DFT results

WC gives P-Ti₃AlC a volume of 14 Å³ per atom.
Experiment gives NbN (P63/mmc) a volume of 10.55 Å³/atom (diffraction). optB86b-vdW gives δ′-NbN (started as P63/mmc (form 2)) a volume of 11 Å³ per atom.
PBEsol gives ordered Si₀.₅Ge₀.₅ (space group No. 160) a volume of 21 Å³ per atom.
PBE predicts that SiSn (space group I-4m2) has a volume of 22 Å³ per atom.
PET-OMAD-S (machine-learned potential) gives MoReS₂Te₂ (space group No. 44) (-1.2% biaxial strain in the (001) plane) a volume of 21 Å³ per atom.
rev-vdW-DF2 predicts that W2SSe3 (space group P-3m1) (P-3m1 order with 5% unlike pairs) has a volume of 20 Å³ per atom.
PET-OMAD-S (machine-learned potential) gives Zr₄Co₂In₅ (space group No. 10) (+3% biaxial strain in the (001) plane) a volume of 20 Å³ per atom.
PET-OMat-S (machine-learned potential) predicts that NiZnAl2 (space group P21/m) (-1% biaxial strain in the (010) plane) has a volume of 14 Å³ per atom.
PBE+D3(BJ) gives NbMoSe₃Te (space group No. 156) (-0.8% biaxial strain in the (0001) plane) a volume of 21 Å³ per atom.
r2SCAN gives Zn5S3SeTe (space group Imm2) a volume of 22 Å³ per atom.
MACE-MPA-0 (machine-learned potential) predicts that ordered Ba₀.₅Ca₀.₅TiO₃ (space group No. 99) (+1% uniaxial strain along [110]) has a volume of 13 Å³ per atom.
MACE-MPA-0 (machine-learned potential) gives ordered Sr₀.₅Ba₀.₅NbO₃ (space group No. 123) a volume of 14 Å³ per atom.
PBEsol gives SnZnTe₂ (space group No. 166) (at 3 GPa) a volume of 25 Å³ per atom.
PBEsol predicts that Pd2Ni2AuIn5 (space group Pm) (-1% biaxial strain in the (001) plane) has a volume of 18 Å³ per atom.
PBE predicts that CsCl-type CaPd (space group No. 221) has a volume of 22 Å³ per atom.
PBEsol gives FeLa₂BiO₆ (space group No. 148) (-1.6% uniaxial strain along [1-100]) a volume of 14 Å³ per atom.